cubic ZrMo$_{2}$O$_{8}$ [P2$_{1}$3, no. 198]
functional: DFT (r2SCAN)
energy of the self-trapped hole level above the valence band maximum: 2.60 eV
self-trapped hole (STH) binding energy: 0.977 eV

CuCr$_{2}$O$_{4}$ [I4$_{1}$/amd, no. 141]
functional: r2SCAN+rVV10
net magnetization: 0.00 μB/atom
experiment: net moment = 0.104 μB/atom (at 2 K, by SQUID magnetometry, on a powder)

ordered Sn$_{0.75}$Ge$_{0.25}$ [P$\bar{4}$m2, no. 115], (110) surface plane
functional: r2SCAN+rVV10
surface energy σ: 0.80 J m-2

Ca5Sb2Te2 [Cmce]
functional: hybrid DFT (HSE06)
calculated direct band gap: 1.26 eV
calculated band gap with SOC: 1.07 eV

pyrochlore In$_{2}$Ir$_{2}$O$_{7}$, (111) surface plane
functional: DFT (r2SCAN)
remark: on the second side of (111), O next to Ir, H to Ir and O
r2SCAN activation energy for dissociation of adsorbed H$_{2}$O: 0.25 eV
E$_{TS}$(H$_{2}$O dissociation, r²SCAN): -0.76 eV

Na2AuAs [Cmcm]
functional: DFT (r2SCAN)
ρ: 5.92 g cm⁻³
energy relative to competing phases: -77 meV atom⁻¹
cohesive energy: 2.70 eV per atom

Hg3W2O9 [P21/m]
functional: hybrid DFT (HSE06)
calculated direct band gap: 3.52 eV
ρ: 6.29 g cm⁻³
energy relative to competing phases: 40 meV atom⁻¹

CuNiS$_{2}$ [R3m, no. 160]
functional: r2SCAN+rVV10
shear modulus μ: 32 GPa
tensile modulus: 87 GPa

InGeTe$_{3}$ [P$\bar{3}$1m, no. 162]
functional: hybrid DFT (HSE06)
calculated direct band gap: 1.12 eV
calculated band gap with SOC: 0.54 eV

In$_{2}$SnO$_{5}$ [Pnma, no. 62]
functional: the study of doping limits (r2SCAN, against HSE06's band edges)
n-type Fermi-level pinning position below the conduction band edge: -1.07 eV
p-type pinning energy relative to the VBM: 2.14 eV
minimum of the electron and hole doping limits: -1.07 eV

kuramite Cu$_{3}$SnS$_{4}$
functional: hybrid DFT (HSE06)
ρ: 4.66 g cm⁻³
experiment: density = 4.56 g/cm³ (kuramite, calculated from cell, X-ray)

Pb$_{9}$TiO$_{11}$ [P4, no. 75]
functional: r2SCAN+rVV10
ρ: 9.11 g cm⁻³
energy relative to competing phases: 64 meV atom⁻¹
cohesive energy: 4.58 eV per atom

ThB2C [R-3m]
functional: DFT (PBEsol)
average volume per atom: 12.1 Å3/atom

Pb$_{2}$Lu$_{2}$O$_{7}$ [Fd$\bar{3}$m, no. 227], O vacancy
functional: the study of a defect (r2SCAN, against HSE06's band edges)
ΔE$_{f}$ of the defect at midgap under optimal growth conditions for its formation: 0.42 eV

Pd$_{16}$B$_{3}$ [C2/c, no. 15], (111) surface plane
functional: RPBE
work function Φ: 4.48 eV

L12 CrPt$_{3}$ [Pm$\bar{3}$m, no. 221], (111) surface plane
functional: RPBE
adsorption energy of atomic hydrogen at the GGA-RPBE level: -0.41 eV
adsorption energy of atomic sulfur at the GGA-RPBE level: -1.495 eV
RPBE adsorption energy of H relative to that of S: 1.09 eV

Sb$_{2}$O$_{5}$ [C2/c, no. 15], (331) surface plane
functional: DFT (r2SCAN)
surface energy σ: 1.14 J m-2

stannite Cu$_{2}$HgSiTe$_{4}$ [I$\bar{4}$2m, no. 121]
functional: r2SCAN+rVV10
enthalpy of formation: -0.13 eV per atom

BiSbTe$_{3}$ [R3m, no. 160], scheme: MBD-FI, parts: layers
functional: HSE06 without dispersion (on r2SCAN+rVV10's structures)
HSE06 interlayer binding energy without van der Waals correction: 1.5 meV/Å²

MoNCl$_{3}$ [P$\bar{1}$, no. 2]
functional: DFT (r2SCAN)
enthalpy of formation: -0.86 eV per atom

Ba$_{8}$La$_{15}$TiO$_{32}$ [C2/m, no. 12], (20$\bar{1}$) surface plane
functional: DFT (r2SCAN)
surface energy σ: 0.81 J m-2

Hf3Si [P42/n], (211) surface
functional: r2SCAN+rVV10
surface energy σ: 2.42 J m-2

NiBi3 [Pnma], (001) surface, no spin
functional: r2SCAN+rVV10
work function Φ: 3.87 eV

TiIrSn [F$\bar{4}$3m, no. 216], (110) surface plane
functional: DFT (r2SCAN)
surface energy σ: 1.60 J m-2